First-principles data

Within DFT (r2SCAN), L12 Pt3Sn [Pm-3m] (-2% biaxial strain in the (001) plane) is found to have a density of states within about 0.2 eV of the Fermi energy of 0.264 states/eV per atom, an average band velocity magnitude at EF of 3.486 10⁵ m/s, an energy difference ΔE with respect to the unstrained lattice of 10.79 meV per atom and an average of the two in-plane principal stresses (tension taken as positive) of -5.635 GPa.
Within DFT (r2SCAN), orthorhombic Mo3 Ti5 [No. 65] is found to have a density of states within about 0.2 eV of the Fermi energy of 1.219 states/eV per atom.
Within DFT-PBEsol, orthorhombic Ir1 Pt5 Si3 [No. 38] is found to have a density of states within about 0.2 eV of the Fermi energy of 0.433 states/eV per atom, a G_Hill of 31.57 GPa, a Hill Young's modulus EH of 90.52 GPa, a ν (Hill average) of 0.433, a longitudinal sound speed in the polycrystalline material of 4.081 km s⁻¹ and a polycrystalline transverse sound velocity of 1.399 km s⁻¹.
LaNiCu2 [R-3m] (on the lattice of SrNiCu2) was studied in DFT (LDA), where its density of states within about 0.2 eV of the Fermi energy equals 0.929 states/eV per atom and its average band velocity magnitude at EF equals 2.552 10⁵ m/s.
Experimentally, NbCo2Al (Fm-3m) has an ordered moment of 0.67 μB (for Co). Within HSE03, Heusler NbCo2Al is found to have a density of states within about 0.2 eV of the Fermi energy of 0.277 states/eV per atom, a spin polarization near the Fermi level of -2.15 % and a largest local magnetic moment (spin contribution) of 1.445 Bohr magnetons.
Within PBEsol+U+SOC, GdPd2In [Fm-3m] (+2% biaxial strain in the (001) plane) is found to have a density of states within about 0.2 eV of the Fermi energy of 0.589 states/eV per atom, a largest local magnetic moment (spin contribution) of 6.883 Bohr magnetons and a largest orbital moment magnitude on any atom of 0.003 Bohr magnetons.
hexagonal Nb1 S2 Se2 Sn1 [No. 187] (P = 2 GPa) was studied in TASK, where its density of states within about 0.2 eV of the Fermi energy equals 0.586 states/eV per atom.
Within DFT (r2SCAN), monoclinic Au4 Mn1 Zr1 [No. 12] is found to have a density of states within about 0.2 eV of the Fermi energy of 0.357 states/eV per atom, a spin polarization near the Fermi level of 15.25 % and a largest local magnetic moment (spin contribution) of 4.371 Bohr magnetons.